{"compound": "wurtzite ZnS", "space_group": "P63mc", "method": "Stillinger-Weber (force field)", "Voigt–Reuss–Hill shear modulus [GPa]": 22.24, "VRH-averaged elastic modulus E [GPa]": 61.03, "elastic modulus C11 [GPa]": 111.2, "elastic modulus C12 [GPa]": 64.92, "elastic modulus C13 [GPa]": 63.10, "elastic modulus C33 [GPa]": 111.3, "experiment": "shear modulus 33.3 GPa (single crystal), Young's modulus 87.3 GPa (single crystal), C11 122 GPa (single crystal, ultrasonic), C12 59 GPa (single crystal, ultrasonic), C13 50.9 GPa, C33 140 GPa (single crystal, ultrasonic)"}
{"compound": "rhombohedral NbTa4C5", "space_group": "No. 166", "system": "-1% uniaxial strain along [0001]", "method": "PBE", "electronic density of states near the Fermi level (within about 0.2 eV) [states/eV per atom]": 0.355, "E_strain [meV/atom]": 1.550, "axial stress under uniaxial loading (tensile positive) [GPa]": -4.427}
{"compound": "orthorhombic Mg3PAs", "space_group": "No. 25", "system": "+1.5% biaxial strain in the (010) plane", "method": "PBEsol", "volume [Å^3/atom]": 23.2}
{"compound": "AlTaO4", "space_group": "C2/m", "system": "-2.4% biaxial strain in the (001) plane", "method": "PET-OMAD-S (machine-learned potential)", "E_strain [meV/atom]": 17.57, "mean in-plane stress (negative in compression) [GPa]": -10.27}